First-principles data

1. intermetallic Fe₅Pt₄ (space group I4/mmm, no. 139), magnetic moments reversed on every other (001) plane: PBEsol+SOC theoretical band gap Eg 0.00 eV
2. ZrSn₂S₄Se₂ (space group Cm, no. 8), +2.4% axial strain in the [010] direction: DFT-LDA average electron effective mass 0.74 m₀
3. Ge2AlTaO6 (space group R-3), R-3 order with 0% unlike pairs: GAM (remark: doubtful: it includes the strain energy of another functional's geometry) total energy with respect to the R3-ordered phase 160.1 meV/atom
4. rock-salt InAs (space group Fm-3m), at 1 GPa: vdW-DF3-opt2 DOS within ~0.2 eV of EF 0.586 states/eV per atom, mean Fermi speed 8.229 10⁵ m/s, Hill-averaged shear modulus GH 28.64 GPa, Hill-averaged Young's modulus 75.56 GPa, C11 147.7 GPa, C12 30.46 GPa [measured: InAs (F-43m) at ambient pressure: shear modulus 29.5 GPa (isotropic average of measured elastic constants), Young's modulus 76 GPa (polycrystal)]